First-principles data

| Compound | Symmetry | Case | Theory | Remark | Result | expt. |
|---|---|---|---|---|---|---|
| TiPdIrAu | I-4m2 | on the lattice of TiPdNiAu | hybrid DFT (HSE06) | - | near-Fermi-level density of states (DOS, window half-width ≈ 0.2 eV) 0.333 states/eV per atom; average electron speed at the Fermi level 6.011 10⁵ m/s | - |
| Cs4AuI2Cl | P2/m | - | DFT (PBEsol) | - | V/N 48.9 Å3/atom | - |
| Zr2Pt2GeSn | R3m | - | MN15 | - | calculated E_g^dir 2.960 eV | - |
| PbSnZn2Te4 (lead tin zinc telluride) | C2/m | - | DFT-LDA | without LO-TO splitting | ω_max(Γ) 134 cm⁻¹ | - |
| RbTlBa2Cl6 (rubidium thallium barium chloride) | R3 | - | hybrid DFT (HSE06) | - | V/N 39.0 Å3/atom | - |
| Mo-Ru-Cu compound MoRu3Cu2 | P4/mmm | - | DFT (r2SCAN) | - | density ρ 10.92 g/cc; average nearest-neighbor distance 2.615 Å; unit-cell edge length a 2.724 Å; c 10.78 Å; average Ru-site bond length (12 nearest neighbors) 2.665 Å | - |
| KPd2H | Fd-3m | - | DFT (PBEsol) | without LO-TO splitting | ω_max(Γ) 1252 cm⁻¹ | - |
| Na2In2S3Se | C2 | on the lattice of Ag2In2S3Se | hybrid DFT (HSE06) | - | calculated E_g^dir 3.169 eV | unstrained NaInS1.5Se0.5 (alloy, R-3m): band gap 2.89 eV (optical reflectance) |
| V-W-Ti-Ru compound VWTiRu | F-43m | - | hybrid DFT (HSE06) | - | calculated energy band gap 0.00 eV | - |
| hafnium(IV) telluride | P63mc | (0001) in-plane biaxial strain of -1% | rVV10 | - | V/N 31.4 Å3/atom | - |
| Cs2AuI | R-3m | - | DFT (r2SCAN) | without LO-TO splitting | ω_max(Γ) 65 cm⁻¹ | - |
| HfNb2Au | P4/mmm | - | DFT (r2SCAN) | - | density ρ 12.43 g/cc; average nearest-neighbor distance 2.891 Å; unit-cell edge length a 2.891 Å; c 8.971 Å; average Nb-site bond length (12 nearest neighbors) 2.987 Å | - |
| TiAl3-type Pd3In | - | (110) in-plane biaxial strain of +2% | SOGGA | - | lowest optical phonon frequency at Γ (imaginary shown as negative) 134.7 cm⁻¹ | - |
| TaNbO2Br4I2 | Cm | +0.8% strain applied along the [001] axis | HSE06+D3(BJ) | - | calculated E_g^dir 1.829 eV | - |
| zinc metagermanate ilmenite | - | - | DFT (PBEsol) | - | lowest optical phonon frequency at Γ (imaginary shown as negative) 125.8 cm⁻¹; orientationally averaged electronic relative permittivity ε_r,∞ 4.467; direction-averaged n(0) 2.113; linear birefringence (e-ray index minus o-ray index) -0.047 | - |
| InGa3Te2S2 | P3m1 | under 1.5 GPa pressure | r2SCAN+D3(BJ) | without LO-TO splitting | ω_max(Γ) 312 cm⁻¹ | - |